How well do first-principles methods describe (N2H5)(N5) (P21/c)?

Volume. Calculations give 8.4 Å³/atom with r2SCAN+rVV10. In the lab it is 8.82 Å³/atom (150 K, diffraction).